Computed values

r2SCAN run on Ba2IrCuGa4 in Amm2, orthorhombic finished: E_form = -0.50 eV per atom
PBEsol run on AgPS in Pnma, at 2 GPa finished: volume per atom = 19.5 Å3/atom
PBEsol run on Ti4CoCu in P4/mmm finished: a = 2.927 Å, lattice parameter c = 10.02 Å, mass per unit volume = 6.072 g/cm3, ⟨d_NN⟩ = 2.610 Å, shortest Co–neighbor distance in the first coordination shell = 2.547 Å, maximum distance from Co to its first-shell neighbors = 2.547 Å
HISS run on Zn4S2SeTe in Pm, monoclinic, (001) biaxial strain, ε = -1.6% finished: calculated direct gap E_g,dir = 1.990 eV
HSE12s run on GaInAs2 in Pmc2_1, orthorhombic finished: calculated VBM–CBM gap = 0.83 eV; vs observed: Ga0.5In0.5As (alloy, F-43m): band gap 0.75 eV
r2SCAN run on Pt4NiAg in P4/mmm, tetragonal, ISPIN = 1 (remark: doubtful) finished: lattice parameter c = 11.66 Å
PBEsol+DMFT run on Fe5Cd in Cmmm, orthorhombic finished: calculated VBM–CBM gap = 0.00 eV
r²SCAN+rVV10 run on CS14 in R-3m, at 2 GPa (remark: doubtful) finished: conduction-band effective mass = 0.53 m_0
LDA run on ZnSnO3 in P4/mbm, tetragonal finished: conduction-band effective mass = 0.17 m_0
HSE06+D3(BJ) run on C26H26Br2N2O3 in P-1, triclinic (remark: doubtful: the cell isn't fully relaxed) finished: calculated direct gap E_g,dir = 1.773 eV, direction-averaged hole mass m_h (harmonic mean) = 2.702 m_0
rMGGAC run on SbGaO2Se in P4mm, tetragonal finished: direction-averaged hole mass m_h (harmonic mean) = 0.704 m_0
HSE06 run on K2OsO2F4 in C2/m, monoclinic finished: calculated direct gap E_g,dir = 3.229 eV
PBE+U run on SrCuV2F11 in I4/m, tetragonal finished: magnetic moment = 0.13 μB/atom
vdW-DF-cx run on Re3Ge in I4/mmm, tetragonal, at the lattice parameters of Mn3Ge finished: N(E) within ~0.2 eV of E_F = 0.822 states/eV per atom, avg. Fermi velocity v_F = 5.302 10⁵ m/s
MVS run on Au3NbTe4 in Imm2, orthorhombic finished: N(E) within ~0.4 eV of E_F = 0.327 states/eV per atom
PET-OMat-S (machine-learned potential) run on Zr4PdSi4 in C2/m, monoclinic finished: arithmetic mean of the Voigt and Reuss shear moduli = 84.76 GPa, VRH Young's modulus = 211.8 GPa, Poisson's ratio ν_H in the Hill approximation = 0.250, longitudinal sound velocity v_l (polycrystalline) = 6.407 km/s, transverse acoustic velocity v_T in polycrystalline form = 3.701 km/s, Debye temperature derived from elastic moduli = 472.0 K
HSE06+D3 run on CF2OS in P2_1/c, monoclinic, (010) biaxial strain, ε = -1.5% finished: calculated direct gap E_g,dir = 4.980 eV
optB86b-vdW run on Ni3Zn in I4/mmm finished: magnetic moment = 0.26 μB/atom
optB88-vdW run on CdHg2ZnS4 in Fmm2 finished: calculated VBM–CBM gap = 0.46 eV
PET-OMat-S (machine-learned potential) run on BaSrNi2Rh4In8 in P2/m, monoclinic finished: compression modulus = 59 GPa
HSE06 run on Mn4FeRu3Ni4Al4 in P-43m, cubic, at the lattice parameters of Mn4FeRu3Ni4Ga4 finished: magnetic moment = 1.39 μB/atom
GFN1-xTB (tight binding) run on HfSi3C4 in Amm2, orthorhombic finished: calculated direct gap E_g,dir = 1.318 eV
SCAN run on MgBi2O6 in C2/m, monoclinic finished: calculated direct gap E_g,dir = 0.197 eV; vs observed: MgBi2O6 (P42/mnm): band gap 1.8 eV (powder, optical band gap)
HSE06 run on Cd5SSeTe3 in R3m, rhombohedral finished: calculated direct gap E_g,dir = 1.006 eV
r2SCAN run on Ba4AsO6 in R-3c, rhombohedral finished: mass per unit volume = 6.116 g/cm3, ⟨d_NN⟩ = 2.296 Å, a = 10.27 Å, lattice parameter c = 12.84 Å, mean distance between the arsenic site and the 6 closest atoms = 2.054 Å
PBEsol run on CaInCuS3 in Cmcm, orthorhombic finished: conduction-band effective mass = 0.58 m_0
GAM run on In8As7Sb in P-4m2, +2.4% biaxial strain in the (001) plane finished: E(ε) − E(0) = 6.294 meV atom⁻¹, mean in-plane stress (negative in compression) = 1.354 GPa
r2SCAN run on HfRh6Ga in P4/mmm, tetragonal finished: a = 5.482 Å, lattice parameter c = 3.843 Å, mass per unit volume = 12.45 g/cm3, ⟨d_NN⟩ = 2.694 Å
PET-OMat-S (machine-learned potential) run on CdFeIr2 in Fm-3m, cubic finished: longitudinal sound velocity v_l (polycrystalline) = 4.260 km/s, transverse acoustic velocity v_T in polycrystalline form = 1.925 km/s, Debye temperature derived from elastic moduli = 260.2 K
PBEsol run on Ru2As3P in Pm, monoclinic, (001) biaxial strain, ε = +1.2% finished: volume per atom = 16.3 Å3/atom
r2SCAN run on Pb4CdSeTe4 in I4/mmm finished: conduction-band effective mass = 0.21 m_0
PBEsol+SOC run on La2Co3RuGe4 in P-4m2, tetragonal finished: magnetic moment = 0.12 μB/atom